DFT results

At the vdW-DF level, CuAu-I ordered In0.5Ga0.5As (remark: doubtful) shows a VRH shear modulus G of 27.16 GPa, an E_VRH of 68.20 GPa, a c11 of 85.25 GPa, a c12 of 19.13 GPa, a c13 of 33.72 GPa and a c33 of 74.92 GPa.
At the DFT (r2SCAN) level, ordered Ge0.875Si0.125 (No. 156) (uniaxial strain ∥ [11-20]: -1.5%) (remark: without LO-TO splitting) shows a maximum zone-center phonon frequency (no LO-TO splitting) of 402 cm^-1.
At the DFT (PBEsol) level, Al2S3 (R-3c) shows a mass density of 2.909 g/cm^3, a mean nearest-neighbor separation of 2.374 angstrom, a length of lattice vector a of 6.031 angstrom, a cell length c of 16.32 angstrom and a ⟨d⟩ from the Al site to its 6 NNs of 2.411 angstrom. In experiments on it, the density is 2.36 g/cm³ (γ).
At the Tersoff (force field) level, quartz (silicon dioxide) (No. 154) (uniaxial strain ∥ [1-100]: -3%) shows a cell volume per atom of 13.6 Å³ per atom. When unstrained SiO2 (P3121) is measured, the volume is 12.58 Å³/atom (diffraction).
At the DFT (PBEsol) level, an ultrathin sheet of In8SSe5Te2 (+3% in-plane uniaxial strain perpendicular to the shortest lattice vector) shows a lateral strain ε_lat (in-plane) of -0.751 %.
According to PBE+D3(BJ), ReS2Se2Sn (No. 156) has a density of states within about 0.4 eV of the Fermi energy of 0.468 states/eV per atom.
At the DFT (PBEsol) level, an ultrathin sheet of cadmium(II) iodide shows an ionization energy of 6.30 eV.
According to SCAN, SnCdSeTe (P4/mmm) has a density of states within about 0.2 eV of the Fermi energy of 0.191 states/eV per atom and a ⟨v_F⟩ of 7.388 10⁵ m/s.